Task: estimate the r2SCAN+U result for MnPtSbO6 (C2/c, no. 15).
Answer: volume 11.1 Å^3/atom

Task: estimate the r²SCAN result for CaMg4Rh2 (P42/mnm, no. 136).
Answer: volume 20.1 Å^3/atom

Task: estimate the r²SCAN result for Ni3Ge2 (Pmma).
Answer: volume 12.5 Å^3/atom

Task: estimate the r²SCAN result for Ti5Pd6Cu (Immm, no. 71).
Answer: volume 15.0 Å^3/atom

Task: estimate the r2SCAN+rVV10 result for RbCdScS3 (P21/m).
Answer: volume 25.7 Å^3/atom

Task: estimate the r²SCAN result for Na2CrSb2S6 (C2/m, no. 12).
Answer: volume 22.4 Å^3/atom

Q: What does r²SCAN give for Cr2CoC (Pnma, no. 62)?
A: The volume is 10.0 Å^3/atom.

Q: What does r²SCAN give for Ti6RhZn (Pm-3, no. 200)?
A: The volume is 15.9 Å^3/atom.

Q: What does r²SCAN give for GdMgPt (P-62m, no. 189)?
A: The volume is 21.6 Å^3/atom.
In experiments on it, the volume is 21.44 Å³/atom (diffraction).

Q: What does r2SCAN+rVV10 give for Na3USn2Se6 (C2/m, no. 12)?
A: The volume is 26.1 Å^3/atom.

Q: What does r²SCAN give for Ho2Co2Al (Immm)?
A: The volume is 18.3 Å^3/atom.

Task: estimate the r2SCAN+rVV10 result for TaW2Se4S2 (R3m).
Answer: volume 20.2 Å^3/atom

Task: estimate the r²SCAN result for ScRuCuZn (Pmmm).
Answer: volume 14.4 Å^3/atom

Task: estimate the r2SCAN+U result for Co2HTeO6 (P1, no. 1).
Answer: volume 10.7 Å^3/atom

Q: What does r²SCAN give for LaCoZn2Ga (P4/mmm, no. 123)?
A: The volume is 19.2 Å^3/atom.

Task: estimate the r²SCAN result for PbSc2S4 (Pnma, no. 62).
Answer: volume 21.7 Å^3/atom
Experimentally, PbSc2S4 (Pnma) has a volume of 21.40 Å³/atom (diffraction).